## double perovskite Ba2ScSbO6
DFT-PBEsol results
computed band gap: 3.54 eV
observed: band gap 4.2 eV (powder, diffuse reflectance)

## W10CuAg (space group Immm)
HISS results
computed band gap: 0.00 eV

## TiPd2 (space group I4/mmm), -3% uniaxial strain along [001]
DFT-r2SCAN results
wavenumber of the lowest-lying optical phonon at the Brillouin zone centre (negative if imaginary): 143.2 cm⁻¹

## InAl4NAs4 (space group Imm2)
MACE-MPA-0 (machine-learned potential) results
heat of formation: -0.41 eV per atom

## rhombohedral NaSc2BiO6 (space group R3), external pressure of 8 GPa
DFT-r2SCAN results
wavenumber of the lowest-lying optical phonon at the Brillouin zone centre (negative if imaginary): 163.4 cm⁻¹
ε_∞ (isotropic average): 4.425
directionally averaged long-wavelength refractive index: 2.104
n_e − n_o: -0.082

## orthorhombic BaMgAg2Au (space group Imm2)
PET-MAD-S 1.6 (machine-learned potential) results
wavenumber of the lowest-lying optical phonon at the Brillouin zone centre (negative if imaginary): 63.55 cm⁻¹

## Mo2GeSn (space group R-3m)
DFT-r2SCAN results
heat of formation: 0.80 eV per atom

## CoAl2 (space group P-62m)
DFT-r2SCAN results
lattice parameter along the a axis: 6.861 Å
lattice parameter c: 2.815 Å
calculated density: 4.902 g cm⁻³
mean nearest-neighbour (NN) spacing: 2.469 Å

## tetragonal SiPtO4 (space group I4_1md)
DFT-r2SCAN results
mean atomic volume: 9.4 Å3/atom

## monoclinic Se2Br (space group C2/m)
DFT (LDA) results
wavenumber of the lowest-lying optical phonon at the Brillouin zone centre (negative if imaginary): 45.88 cm⁻¹

## Ni4In5Sn3 (space group P-43m)
DFT (LDA) results
arithmetic mean of the Voigt and Reuss shear moduli: 44.26 GPa
Young's modulus (Voigt–Reuss–Hill average): 116.4 GPa
highest zone-center phonon frequency of the computed cell: 210.3 cm⁻¹
Poisson's ratio (Voigt–Reuss–Hill average): 0.315
v_L (polycrystal): 4.366 km/s
shear sound speed (polycrystalline): 2.267 km/s

## trigonal Mg2HgZn3Se6 (space group P3m1)
PET-OMat-S (machine-learned potential) results
remark: without LO-TO splitting
highest Γ-point phonon frequency: 312 cm⁻¹